First-principles data

| formula | symmetry | theory | remark | result | experiment |
|---|---|---|---|---|---|
| Cd2K | #74 | anisotropic Eliashberg theory in PBEsol | - | superconducting transition temperature from anisotropic Eliashberg theory 0.3 K | - |
| ScMo2 | Fd-3m | r2SCAN | - | volumetric mass density 7.24 g/cc; energy above the convex hull of competing phases 22 meV atom⁻¹; cohesive energy of the solid 5.07 eV atom⁻¹; electronic density of states at the Fermi level N(EF) 1.01 per eV per atom | - |
| Na3PS4 | I-43m | r2SCAN | without LO-TO splitting | highest-frequency Γ mode without LO–TO splitting 523 cm-1 | Na3PS4 (P-421c): highest zone-centre phonon 570 cm⁻¹ (powder, 100 K, Raman) |
| WO3 | #129 | r2SCAN | - | magnetic moment per atom 0.00 μ_B/atom | - |